{"formula": "IrSn2", "sg": "#225", "xc": "r²SCAN", "volume [A^3/atom]": 21, "measured": "volume 21.22 Å³/atom (diffraction)"}
{"formula": "ordered W0.5Mo0.5O3", "case": "ultrathin sheet, uniaxial Δa/a0 = +1.2%, with a the shortest lattice vector", "xc": "GGA-PBE", "energy relative to the unstrained structure [meV atom⁻¹]": 1.154, "uniaxial stress (tension positive) [N/m]": 1.997}
{"formula": "normal spinel cobalt gallate", "case": "uniaxially strained by -1% along [110]", "xc": "revPBE", "highest spin magnetic moment among all atomic sites [Bohr magnetons]": 2.613}
{"formula": "ordered In0.375Ga0.625Se", "case": "ultrathin sheet", "xc": "LDA", "remark": "doubtful", "EA [eV]": 4.2}